DD-RSH-CAM with spin-orbit coupling predicts that ordered Mg₀.₂₅Zn₀.₇₅S in P-43m has a calculated E_gap of 4.33 eV. When Mg0.25Zn0.75S (alloy, P63mc) is measured, the band gap is 3.95 eV (film, 300 K, optical transmission).
DFT-HSE06 gives SiAs₄Se₈ in F-43m a calculated E_gap of 1.03 eV.
rev-vdW-DF2 gives Ni2MnTe3 in P63/mmc a calculated E_gap of 0.00 eV.
DFT-HSE06 gives Ba₄BiO₆ (barium bismuth oxide) in R-3c a calculated E_gap of 0.39 eV.
DFT-r2SCAN gives Sc₃₂O₈N₂₄H in Fmm2 (without spin polarization) a calculated E_gap of 0.00 eV.
DFT-r2SCAN gives HfTe4 in P21/m a calculated E_gap of 0.45 eV.
r2SCAN+rVV10 predicts that K₄ZrS₄ (potassium zirconium sulfide) in P4₂/nmc has a calculated E_gap of 3.70 eV.
DD-r2SCANH with spin-orbit coupling gives Ge₄Se₉ in Pca2₁ a calculated E_gap of 2.62 eV.
DFT-PBEsol gives YZr₅N₆ (yttrium zirconium nitride) in C2/m a calculated E_gap of 0.00 eV.
DFT-HSE06 predicts that mercury(I) tungstate in C2/c has a calculated E_gap of 2.63 eV.
DFT-HSE06 gives alpha-iron(II) orthosilicate a calculated E_gap of 3.01 eV.
DFT-HSE06 predicts that LaAgOSe in P4/nmm has a calculated E_gap of 2.18 eV.
DFT-HSE06 gives SrCuP (strontium copper phosphide) in P6₃/mmc a calculated E_gap of 0.34 eV.
DFT-HSE06 predicts that Zr₃MoN₆ (zirconium molybdenum nitride) in Cmc2₁ has a calculated E_gap of 2.47 eV.
DFT-HSE06 predicts that Cu₂ZnSiTe₂S₂ in Fmm2 has a calculated E_gap of 0.96 eV.
DFT-r2SCAN predicts that Y31ZrAg32 in Im-3m has a calculated E_gap of 0.00 eV.
G0W0 with spin-orbit coupling gives Be₈Sn₈BiAs₁₂P₃ in C2 a calculated E_gap of 1.11 eV.
DFT-r2SCAN predicts that K₄P₃ (potassium phosphide) in Cmcm has a calculated E_gap of 0.29 eV.
r2SCAN+rVV10 gives antiperovskite Ca₃AuN a calculated E_gap of 0.00 eV.
DFT-r2SCAN predicts that intermetallic AgAl₈ in I4/mmm has a calculated E_gap of 0.00 eV.
DFT-HSE06 predicts that Mg₂HgTe₃ (magnesium mercury telluride) in Cc has a calculated E_gap of 2.02 eV.
DFT-r2SCAN predicts that IrSbTe in P2₁3 has a calculated E_gap of 0.92 eV.
DD-RSH-CAM with spin-orbit coupling gives spinel cadmium indium oxide a calculated E_gap of 3.61 eV.
G0W0 with spin-orbit coupling gives 4H-stannic sulfide a calculated E_gap of 2.39 eV. Experiment gives it a band gap of 2.22 eV (4-layer polytype, optical absorption).
DFT-HSE06 predicts that SnSO4 in Pnma has a calculated E_gap of 5.27 eV.
DFT-HSE06 predicts that InAsSe in Pnma has a calculated E_gap of 1.25 eV.
r2SCAN+rVV10 predicts that Cd(C₄H₃O₂N₂)Cl·H₂O in P2₁/c has a calculated E_gap of 4.44 eV.
DFT-HSE06 predicts that magnesium metaniobate in P-42₁m has a calculated E_gap of 4.07 eV. Measurements on MgNb2O6 (Pbcn) find an optical gap of 4.2 eV (single crystal, 15 K, optical absorption edge).
DFT-PBEsol gives Zr₅CrSb₂ (zirconium chromium antimonide) in I4/mcm a calculated E_gap of 0.00 eV.
DFT-HSE06 predicts that Ba4Nb6O19 in I23 has a calculated E_gap of 2.54 eV.
DFT-HSE06 predicts that Ba₆Ge₂O in P2₁/c has a calculated E_gap of 0.35 eV.
DFT-r2SCAN gives intermetallic MnCoAl in I4mm a calculated E_gap of 0.00 eV.